Computed values

When NbRhAu [I4mm] is calculated with OFR2, the formation energy is -0.33 eV per atom.

We ran r2SCAN on Cs2HOCl [P2_1/m] (fixed Rb2HOCl cell) and found that its static k value is 6.1.

When C40 VSi2 [P6222] is calculated with mBEEF, the formation energy is -0.39 eV per atom. Measurements on it find a formation enthalpy of -112.4 kJ/mol (powder, high-temperature calorimetry).

When Ti2ZnSb3 [P-4m2] is calculated with OFR2, the density of states within about 0.2 eV of the Fermi energy is 0.636 states/eV per atom.